Calculations on bcc In with DFT-PBEsol yield a density of states within about 0.2 eV of the Fermi level of 0.457 states/eV per atom, a mean Fermi velocity of 15.30 10⁵ m/s, a Drude plasma energy (mean over directions) of 10.68 eV and a resistivity times mean free path, ρλ (mean over directions) of 6.776 10⁻¹⁶ Ω m². When In (I4/mmm) is measured, the plasma energy is 10.9 eV (unrestricted Drude plus two-Lorentz fit). Calculations on BaAgO2 [Cmcm] with mBEEF yield a density of states within about 0.2 eV of the Fermi level of 0.737 states/eV per atom.